DFT results

[PET-MAD-S 1.6 (machine-learned potential)] MgRu2ZnGa2 [P-3m1]: B_0 = 139 GPa
[MACE-MPA-0 (machine-learned potential)] hexagonal dimanganese nitride [P6_3/mmc], +1.2% biaxial strain in the (0001) plane: average volume per atom = 9.5 Å^3/atom
[r2SCAN] tetragonal Ta4Nb4NiPd3 [I4mm]: average volume per atom = 16.6 Å^3/atom
[TASK] hexagonal SrCdSn [P6_3mc] (remark: doubtful: so small a gap may close between the k-points): calculated E_g = 0.03 eV
[r²SCAN+rVV10] rhombohedral SnPS3 [R-3], -1% uniaxial strain along [11-20]: c = 19.21 Å, ρ = 3.391 g/cm3, mean NN distance = 2.197 Å, min. P–1NN distance = 2.025 Å, d_max from P to its first coordination shell = 2.210 Å, ⟨ε_⊥⟩ = 0.546 %; vs expt.: unstrained SnPS3 (monoclinic, second modification): density = 3.56 g/cm³
[PET-OMAD-S (machine-learned potential)] AlIn2Ga2As5 [Cm]: VRH shear modulus G = 29.75 GPa, Young's modulus (Voigt–Reuss–Hill average) = 76.41 GPa, max. Γ phonon freq. (computed cell) = 341.1 cm^-1, mixing energy relative to Al3Ga2As5 and In3Ga2As5 in the Imm2 structure = 2.275 meV/atom, Poisson's ratio (Voigt–Reuss–Hill average) = 0.284, hardness (Vickers, empirical estimate) = 4.492 GPa
[SevenNet-l3i5 (machine-learned potential)] trigonal Ta2V3C2N3 [P3m1]: VRH shear modulus G = 118.8 GPa, Young's modulus (Voigt–Reuss–Hill average) = 320.6 GPa, C11 = 497.5 GPa, C12 = 297.4 GPa, C13 = 217.2 GPa, C33 = 757.8 GPa
[r2SCAN] Hg3BiClI2 [Pm], on the lattice of Cd3BiClI2 (remark: without LO-TO splitting): maximum zone-center phonon frequency (no LO-TO splitting) = 198 cm^-1
[HSE12+SOC] orthorhombic yttrium diboride [Cmcm]: average volume per atom = 13.9 Å^3/atom; vs expt.: YB2 (P6/mmm): volume = 11.98 Å³/atom (diffraction)
[revM11] hexagonal CsRbLa2O4 [P-6m2]: calculated E_g = 9.66 eV
[r2SCAN] cubic NbPtAl [F-43m]: heat of formation = -0.81 eV atom⁻¹
[MS2] tetragonal AlBP2 [P-4m2]: calculated minimum direct energy gap = 1.246 eV
[PBEsol] triclinic Li2HgCl3I [P1]: lowest optical phonon frequency at Γ (imaginary shown as negative) = 31.41 cm^-1, relative permittivity ε_r (electronic contribution, averaged over directions) = 3.415, isotropically averaged refractive index n(λ → ∞) = 1.848
[HSE06+BSE] normal spinel magnesium aluminate, -1.2% uniaxial strain along [111]: refractive index at 589 nm including excitonic effects = 1.774; vs expt.: unstrained MgAl2O4 (Fd-3m): refractive index = 1.72 (mean index)
[PBEsol+D3(BJ)] cubic NaYOsH6 [F-43m] (remark: without LO-TO splitting): maximum zone-center phonon frequency (no LO-TO splitting) = 1967 cm^-1
[r²SCANh] CaReBr5Cl [P1], on the lattice of CaMnBr5Cl: net magnetic moment μ = 0.38 μB/atom
[PBEsol] tetragonal BaNiSn3 [I4mm], -1% biaxial strain in the (001) plane: lowest optical phonon frequency at Γ (imaginary shown as negative) = 77.31 cm^-1
[PBEsol+DMFT] PdPtAgGa [I4/mmm]: maximum long-time d-shell magnetic moment in the paramagnetic phase = 0.007 μB, largest equal-time local magnetic moment of any d shell = 0.692 μB, quasi-particle mass in units of the bare band mass = 1.009
[r2SCAN] RbAgF2 [R-3m]: lowest optical phonon frequency at Γ (imaginary shown as negative) = 72.88 cm^-1
[PBEsol] tetragonal TiNi2Si2 [P4/mbm]: transverse elastic wave velocity in the polycrystal = 3.439 km/s, θ_D from the mean sound velocity = 501.7 K
[r2SCAN] tetragonal B2NAs [P-4m2], at 2.5 GPa: unit-cell edge length a = 2.978 Å, c = 4.265 Å, ρ = 4.852 g/cm3, mean NN distance = 1.776 Å, min. B–1NN distance = 1.711 Å, d_max from B to its first coordination shell = 1.711 Å
[r2SCAN] MnAu2Ga [Fm-3m], +1.2% uniaxial strain along [110] (remark: doubtful: the k-mesh, or the interpolation on it, may be too coarse): elastic strain energy = 0.532 meV/atom, uniaxial stress (+ tensile, − compressive) = 0.574 GPa
[r2SCAN] SnSi3O8 [Cmmm]: ρ = 5.206 g/cm3, mean NN distance = 1.803 Å, unit-cell edge length a = 6.021 Å, b-axis length = 6.210 Å, c = 5.647 Å, mean bond length between the Sn site and its 6 nearest neighbours = 2.000 Å
[r²SCAN+D3(BJ)] monoclinic As4Se3SCl4 [Cm]: conduction-band effective mass = 0.51 m_0
[r2SCAN] ZnAlPO [Pca21]: total (electronic + ionic) dielectric constant = 11.7
[r²SCAN+SOC] trigonal silver indium sulfide [P3m1]: electronic DOS in a window of about ±0.2 eV centered on the Fermi energy = 0.139 states/eV per atom
[LDA] HfTiMoCu [P4mm]: heat of formation = -0.15 eV atom⁻¹
[r2SCAN] tetragonal Be2ZnHgS4 [P-42m]: average volume per atom = 18.2 Å^3/atom
[r2SCAN] NbTaW2Mo4 [P4/mmm]: phonon-limited basal-plane resistivity at 300 K = 5.447 uOhm cm, 300 K lattice-scattering resistivity along c = 5.432 uOhm cm, dimensionless electron–phonon coupling λ_el-ph = 0.255, electronic MFP λ_e (T = 300 K) = 16.51 nm
[rMS-RPBEl] tetragonal Ir2AgAuSn8 [I4/mmm]: electronic DOS in a window of about ±0.4 eV centered on the Fermi energy = 0.413 states/eV per atom
[optPBE-vdW] Cu2CdGeSe2Te2 [Fmm2]: electronic DOS in a window of about ±0.4 eV centered on the Fermi energy = 0.201 states/eV per atom
[PET-OMat-S (machine-learned potential)] MgZn7S4Se4 [P3m1]: VRH shear modulus G = 28.21 GPa, Young's modulus (Voigt–Reuss–Hill average) = 73.15 GPa, C11 = 99.82 GPa, C12 = 43.84 GPa, C13 = 34.02 GPa, C33 = 115.7 GPa